Calculated properties

Li4Nb3Mn3Te2O16 in Cm (+1.2% uniaxial strain along [010]) was studied in r2SCAN (remark: not the ground state), where its a-axis length equals 10.92 angstrom, its b equals 6.100 angstrom, its unit-cell edge length c equals 10.43 angstrom, its D$_{calc}$ equals 4.698 g/cm^3, its mean nearest-neighbor separation equals 1.938 angstrom and its smallest first-neighbour distance of manganese equals 2.072 angstrom.

Experiment gives PtGe (Pnma) a = 5.75, b = 3.72, c = 6.11 Å (powder, X-ray diffraction, on the paper's own axes). MnP-type platinum monogermanide (+1.6% biaxial strain in the (001) plane) was studied in r2SCAN, where its a-axis length equals 5.869 angstrom, its b equals 3.777 angstrom, its unit-cell edge length c equals 6.016 angstrom, its D$_{calc}$ equals 13.33 g/cm^3, its mean nearest-neighbor separation equals 2.490 angstrom and its smallest first-neighbour distance of germanium equals 2.490 angstrom.